Computed values

According to DFT (PBEsol), Li₈Pb intermetallic (I4/mmm) has an average volume per atom of 19.5 Å3/atom.

At the SG4 level, zirconium tin sulfide (ZrSn₂S₆) (P-3m1) (on the lattice of ZrSn2Se6) shows a calculated direct band gap of 1.480 eV.

At the TPSSh level, Mg₂Hg₃SeSTe₃ (C222₁) (on the lattice of Mg2Cd3SeSTe3) shows a calculated band gap of 0.94 eV.

At the DFT (PBEsol) level, a two-dimensional (2D) nanosheet of tin sulfide (SnS) (on the lattice of SnSe) shows an average nearest-neighbor distance of 2.548 Å, a thickness t measured between outermost atomic centres of 2.718 Å and a mean bond length between the S site and its 5 nearest neighbours of 2.921 Å.

At the HSE06 hybrid DFT level, Zn₃HgCd₆S₂Te₈ (P1) shows a calculated direct band gap of 1.314 eV.

At the MACE-MPA-0 (machine-learned potential) level, MnCo₅Tl₆ intermetallic (Cmmm) (-1% biaxial strain in the (001) plane) shows an E(ε) − E(0) of 0.689 meV atom⁻¹ and a mean in-plane stress (negative in compression) of -0.628 GPa.

According to WC, Co₄PdCu intermetallic (P-6) (+1.6% uniaxial strain along [11-20]) has an electronic density of states near the Fermi level (within about 0.2 eV) of 0.926 states/eV per atom, a spin polarisation in the vicinity of the Fermi level of -68.93 % and a maximum local spin moment of 1.771 μB.

According to rev-vdW-DF2, orthorhombic MoO₃ has an average volume per atom of 12.8 Å3/atom. Experiment gives MoO3 (Pnma) a volume of 12.69 Å³/atom (diffraction).

At the DFT (PBEsol) level, Co5PtPdNi3 (Amm2) shows a mass density of 11.25 g/cm3, an average nearest-neighbor distance of 2.476 Å, a unit-cell parameter a of 3.641 Å, a b lattice parameter of 3.545 Å, a c-axis lattice parameter of 17.67 Å and a mean bond length between the Co site and its 12 nearest neighbours of 2.527 Å.

According to r2SCAN meta-GGA, Hf8Ir4As3P (Cm) has a ΔHf of -1.05 eV/atom.

At the MACE-MPA-0 (machine-learned potential) level, Pd₃Co₃Ni intermetallic (I4mm) shows a ΔHf of 0.01 eV/atom.

At the r2SCAN meta-GGA level, iron vanadium silicide (FeV₂Si₂) (P4/mbm) shows a net magnetic moment μ of 0.56 μB/atom.

At the WC level, lithium cadmium silicide (Li₂CdSi) (F-43m) (on the lattice of Li2ZnSi) (remark: doubtful: the gap is so narrow that the bands may be crossed or inverted) shows a calculated band gap of 0.12 eV.

At the optB88-vdW level, niobium tungsten selenide (NbW₂Se₆) (Cm) shows an electronic density of states near the Fermi level (within about 0.2 eV) of 0.417 states/eV per atom.

According to DFT (PBEsol), Hg5Be2Te7 (R-3m) has a ΔHf of 0.01 eV/atom.

At the WC level, Nb6FePd (Pm-3) shows an average volume per atom of 16.4 Å3/atom.

At the HSE06+D3 level, C₇H₄Cl₂O (P2₁) shows an average volume per atom of 12.8 Å3/atom. Experiment gives it a volume of 12.56 Å³/atom (120 K, diffraction).

At the r2SCAN meta-GGA level, SrHOF (P6₃mc) (+1.5% shear strain between [1-100] and [11-20]) shows a CBM effective mass of 0.50 m_0.

According to PET-OMat-S (machine-learned potential), scandium nitride (Sc₂N) (P6₃mc) has a bulk elastic modulus of 92 GPa.

According to r²SCAN+rVV10, CdTe (I4/mmm) has an electronic density of states near the Fermi level (within about 0.2 eV) of 0.238 states/eV per atom and an average band velocity magnitude at EF of 4.439 10⁵ m/s.

At the r2SCAN meta-GGA level, Ba₂AgB₂O₆ (C2/m) shows a ΔHf of -2.51 eV/atom.

At the DFT (PBEsol) level, rubidium neodymium sulfide (RbNdS₂) (R-3m) shows a net magnetic moment μ of 0.75 μB/atom.

At the SevenNet-0 (machine-learned potential) level, monoclinic ZnWO₄ (+1% uniaxial strain along [001]) shows an E(ε) − E(0) of 0.577 meV atom⁻¹ and a tension-positive uniaxial stress of 1.615 GPa.

According to DFT (PBEsol), SnGe₃Pb₆ (I-4m2) has a calculated band gap of 0.00 eV.

At the DFT-LDA level, CBr₄N₂S₃ (Pna2₁) (at 1 GPa) (remark: doubtful) shows a hole effective mass (harmonic mean over directions) of 2.552 m_0.

According to PBEsol+SOC, NbIr2Al (Fm-3m) has an electronic density of states near the Fermi level (within about 0.2 eV) of 1.173 states/eV per atom.

According to r²SCAN+D3(BJ), C₁₄H₄S₁₂ (P-1) has an average volume per atom of 15.1 Å3/atom. As measured, C14H4S12 (P-1) has a volume of 15.67 Å³/atom (292 K, diffraction).

At the MS2 level, Mg2Sn5S5Se2 (R3m) (-2.4% biaxial strain in the (10-10) plane) shows an electronic density of states near the Fermi level (within about 0.4 eV) of 0.066 states/eV per atom.

At the rev-vdW-DF2 level, calcium gallium selenide (Ca₂GaSe₄) (P2₁/c) shows a ΔHf of -1.33 eV/atom.

According to PET-OMat-S (machine-learned potential), ruthenium aluminum phosphide (Ru₆Al₅P) (Immm) has a lowest q = 0 optical phonon frequency ν_opt (minus sign if imaginary) of 106.0 cm-1.

According to DFT (PBEsol), Ni₂AgCu₅ intermetallic (C2/m) (+3% uniaxial strain along [001], other dimensions held) has a net magnetic moment μ of 0.01 μB/atom.

At the HSE06 hybrid DFT level, Cu4AgAl5 (P4/mmm) (-1.2% uniaxial strain along [110]) shows an average volume per atom of 14.1 Å3/atom.